[PBEsol] C1 Hf2 Ru1 in P63/mmc, cell parameters taken from Ti2RuC: DOS within ~0.2 eV of E_F = 0.495 states/eV per atom
[rSCAN] Cu1 Pt1 in P-6m2: DOS within ~0.2 eV of E_F = 0.380 states/eV per atom, mean Fermi speed = 8.320 10⁵ m/s
[PBE] rock-salt hafnium carbide in Fm-3m: DOS within ~0.2 eV of E_F = 0.141 states/eV per atom, Voigt–Reuss–Hill shear modulus = 185.1 GPa, isotropic Young's modulus in the Voigt–Reuss–Hill (VRH) scheme = 442.1 GPa, elastic stiffness constant C11 = 514.6 GPa, elastic stiffness constant C12 = 104.2 GPa, elastic stiffness constant C44 = 172.8 GPa [observed: shear modulus = 179 GPa (rock salt), Young's modulus = 424 GPa (rock salt), C11 = 500 GPa, C12 = 114 GPa (B1 NaCl, 298 K), C44 = 180 GPa (B1 NaCl, 298 K)]
[PBEsol] As1 Si1 W1 in P4/nmm: DOS within ~0.2 eV of E_F = 0.503 states/eV per atom, Voigt–Reuss–Hill shear modulus = 85.17 GPa, isotropic Young's modulus in the Voigt–Reuss–Hill (VRH) scheme = 221.5 GPa, elastic stiffness constant C11 = 241.5 GPa, elastic stiffness constant C12 = 163.3 GPa, elastic stiffness constant C13 = 137.1 GPa
[LDA] Au2 Ba1 in P6/mmm: DOS within ~0.2 eV of E_F = 0.335 states/eV per atom, mean Fermi speed = 6.090 10⁵ m/s
[PBEsol] tantalum phosphide in P63/mmc, cell parameters taken from VP: DOS within ~0.2 eV of E_F = 0.302 states/eV per atom, orientationally averaged unscreened plasma frequency = 4.032 eV, basal-plane Drude plasma energy ħω_p = 3.972 eV, c-axis unscreened plasma energy = 4.149 eV, bulk resistivity × MFP, directional mean = 16.59 10⁻¹⁶ Ω m², in-plane ρλ product = 16.66 10⁻¹⁶ Ω m²
[revPBE] B11 TiAg in P4/nmm, +3% biaxial strain in the (001) plane, other dimensions held: DOS within ~0.2 eV of E_F = 0.474 states/eV per atom, mean in-plane normal stress in the tension-positive convention = 5.633 GPa
[LDA] Li2RhAl in F-43m, on the lattice of Li2AgAl: DOS within ~0.2 eV of E_F = 0.360 states/eV per atom, mean Fermi speed = 7.267 10⁵ m/s
[PBEsol] Hf2 N4 Ti1 V1 in I4/mmm (remark: not the ground state): DOS within ~0.2 eV of E_F = 0.555 states/eV per atom, spin polarisation in the vicinity of the Fermi level = 29.64 %, Voigt–Reuss–Hill shear modulus = 168.6 GPa, isotropic Young's modulus in the Voigt–Reuss–Hill (VRH) scheme = 417.5 GPa, elastic stiffness constant C11 = 566.7 GPa, elastic stiffness constant C12 = 108.5 GPa
[PBEsol] Nb1 Rh1 in P63/mmc: DOS within ~0.2 eV of E_F = 0.778 states/eV per atom, mean Fermi speed = 4.274 10⁵ m/s, orientationally averaged unscreened plasma frequency = 5.521 eV, basal-plane Drude plasma energy ħω_p = 5.400 eV, c-axis unscreened plasma energy = 5.753 eV, bulk resistivity × MFP, directional mean = 8.471 10⁻¹⁶ Ω m²
[PBEsol] lanthanum aluminum germanide in I41md, +3.6% biaxial (001) strain at constant perpendicular cell length: DOS within ~0.2 eV of E_F = 0.288 states/eV per atom, orientationally averaged unscreened plasma frequency = 1.730 eV, basal-plane Drude plasma energy ħω_p = 1.817 eV, c-axis unscreened plasma energy = 1.542 eV, bulk resistivity × MFP, directional mean = 72.97 10⁻¹⁶ Ω m², in-plane ρλ product = 65.87 10⁻¹⁶ Ω m²
[LDA] Al1 Ni1 Ru1 Ti1 in P4mm: DOS within ~0.2 eV of E_F = 0.369 states/eV per atom, mean Fermi speed = 3.893 10⁵ m/s
[BLYP] Ag2 Mo1 in Immm, cell parameters taken from MoPt2: DOS within ~0.2 eV of E_F = 1.067 states/eV per atom, mean Fermi speed = 3.012 10⁵ m/s, spin polarisation in the vicinity of the Fermi level = 8.58 %, largest atomic spin magnetic moment = 0.424 Bohr magnetons
[r2SCAN] N1 Ti1 Zr2 in P63/mmc, cell parameters taken from Zr2InN: DOS within ~0.2 eV of E_F = 0.767 states/eV per atom
[PBEsol] Al2 C2 Hf3 W1 in P3m1, cell parameters taken from Ti3WAl2C2: DOS within ~0.2 eV of E_F = 0.345 states/eV per atom
[r2SCAN+D3(BJ)] C1 Ge2 Si1 in P-4m2: DOS within ~0.2 eV of E_F = 0.041 states/eV per atom